DFT results

With DFT-PBEsol, we obtain for NiCo2La6 in P-31m (remark: without LO-TO splitting) a highest optical phonon frequency at Γ of 160 cm-1. With DD-r2SCANH, we obtain for C3I3P3 in R-3c (under 3 GPa pressure) a theoretical minimum direct band gap of 1.996 eV. Calculations on Ag2AuPd in P-3m1 with LAK yield a theoretical band-gap energy of 0.00 eV. Calculations on Mg5Be2S4Se3 in R3m with MS1 (remark: doubtful: it includes the strain energy of another functional's geometry) yield a formation energy of -1.28 eV/atom. With DFT (r2SCAN), we obtain for ordered Mg0.2Hg0.8Se0.2Te0.8 in Imm2 (remark: doubtful: the gap is so narrow that the bands may be crossed or inverted) a theoretical band-gap energy of 0.02 eV. Calculations on Sr4Zr3O10 in I4/mmm (+1% uniaxial strain along [110]) with PET-MAD-S 1.6 (machine-learned potential) yield a V/N of 14.8 Å³/atom. Calculations on Al3SbAs2 in P-3m1 (ordering with P-3m1 symmetry, 17% of pairs unlike) with hybrid DFT (HSE06) yield an average DOS within approximately ±0.4 eV of the Fermi level of 0.243 states/eV per atom. With HSE06+D3(BJ), we obtain for Sc2Si4O11 in P-1 (+1.6% [100] uniaxial strain) a theoretical minimum direct band gap of 6.027 eV. Calculations on Cd2Cu2Ca3P4 in P-3m1 (in the unit cell of Ca3Cu2Zn2P4) with hybrid DFT (HSE06) yield a theoretical band-gap energy of 0.74 eV. With DFT (r2SCAN), we obtain for CuCsF4 in P4/mmm a real part of the complex refractive index at 589 nm of 0.874, a real part of the complex refractive index at 193 nm of 1.321 and a k (193 nm) of 0.022. With TM, we obtain for In2BAs3 in I4/mmm (remark: doubtful) an average DOS within approximately ±0.2 eV of the Fermi level of 0.541 states/eV per atom. Calculations on CsKS in Pnma with DFT-PBEsol yield a formation energy of -1.09 eV/atom. Calculations on zinc-blende MgSe in F-43m (+1.12% shear strain between [001] and [110]) with PBEsol+D3 yield an average electron effective mass of 0.19 m_0. With r2SCAN+rVV10, we obtain for Sn3SeTe2 in P-3m1 (remark: doubtful: differences from other cells or methods may come from unequal k-meshes, smearings or other settings) a VRH shear modulus G of 31.19 GPa and a VRH Young's modulus of 77.24 GPa. With mTASK, we obtain for C24H16S2 in P21/c (under 1.5 GPa pressure) a theoretical minimum direct band gap of 2.371 eV. With SevenNet-0 (machine-learned potential), we obtain for NiAg2Cu4 in R3m a V/N of 13.7 Å³/atom. With PET-MAD-S 1.6 (machine-learned potential), we obtain for SnZnBeGeP4 in Aem2 a VRH shear modulus G of 46.80 GPa, a VRH Young's modulus of 115.8 GPa, an ω_max(Γ) of the simulation cell of 546.6 cm-1, a configurational energy (I-4 ordering taken as zero) of 28.89 meV/atom, a Poisson's ratio (Voigt–Reuss–Hill average) of 0.237 and a longitudinal acoustic velocity (polycrystalline average) of 5.810 km s⁻¹. With rVV10, we obtain for C6F4I2 in P21/c a V/N of 17.2 Å³/atom. As measured, C6F4I2 (P21/c) has a volume of 17.39 Å³/atom (180 K, diffraction). Calculations on In2Ga3N2Sb3 in R3m with PET-MAD-S 1.6 (machine-learned potential) yield a V/N of 23.2 Å³/atom. Calculations on Cr3Mo3W6C7N5 in P1 ((001)-plane biaxial strain: -0.5%) with DFT-PBEsol yield a V/N of 9.5 Å³/atom. With rSCAN, we obtain for PtCo5NbTi in Pmm2 an average DOS within approximately ±0.2 eV of the Fermi level of 0.739 states/eV per atom. With hybrid DFT (HSE06), we obtain for Zr3Ti3CoSeS in P-6 an average DOS within approximately ±0.2 eV of the Fermi level of 0.408 states/eV per atom, a VRH shear modulus G of 88.41 GPa, a VRH Young's modulus of 221.6 GPa, a C11 of 246.9 GPa, a C12 of 87.41 GPa and a C13 of 106.0 GPa. Calculations on RhPd2Fe in I-4m2 with DFT-PBEsol yield a net spin moment of 0.94 μ_B/atom. Calculations on FeB in P-6m2 (+1.5% uniaxial strain along [1-100]) with MACE-MPA-0 (machine-learned potential) yield a ΔE vs. the undeformed cell of 1.448 meV/atom and a uniaxial normal stress (compression negative) of 3.569 GPa. Calculations on Sc3InSTe5 in Cm with rVV10 yield a bulk modulus B0 of 29 GPa. Calculations on Bi4Sc5Te in Immm (in the unit cell of Sc5Bi4Se) with DFT-PBEsol yield a theoretical band-gap energy of 0.00 eV. Calculations on InAl3Cu2Ag in Amm2 with HSEsol yield a theoretical band-gap energy of 0.00 eV. With PET-OMat-S (machine-learned potential), we obtain for NiCo2Mo in P4/mmm a C44 of 126.4 GPa, a Poisson's ratio (Voigt–Reuss–Hill average) of 0.299, a longitudinal acoustic velocity (polycrystalline average) of 6.214 km s⁻¹, an aggregate shear-wave velocity VS of 3.327 km s⁻¹ and a Debye temperature from elastic constants of 488.5 K. With DFT-PBEsol, we obtain for Hf3Zr3PdSb2 in P-62m (+4.5% biaxial strain in the (0001) plane, other dimensions held) an average DOS within approximately ±0.2 eV of the Fermi level of 0.579 states/eV per atom, a ΔE vs. the undeformed cell of 75.40 meV/atom and a mean in-plane normal stress in the tension-positive convention of 11.58 GPa. Calculations on BiTiZr2 in Cmcm ([001] axis strained by -2.25%, remaining dimensions unchanged) with DFT (r2SCAN) yield an average DOS within approximately ±0.2 eV of the Fermi level of 0.952 states/eV per atom. With HSE12, we obtain for PdIr3Ce2Si4 in P-4m2 (under 5 GPa pressure) a net spin moment of 0.20 μ_B/atom. Calculations on thortveitite-type V2Mn2O7 ((001)-plane biaxial strain: -2.4%) with MN15 (remark: doubtful) yield a theoretical band-gap energy of 4.21 eV. Experimentally, unstrained V2Mn2O7 (beta, monoclinic thortveitite-like, C2/m) has a band gap of 1.75 eV (powder, UV-vis diffuse reflectance).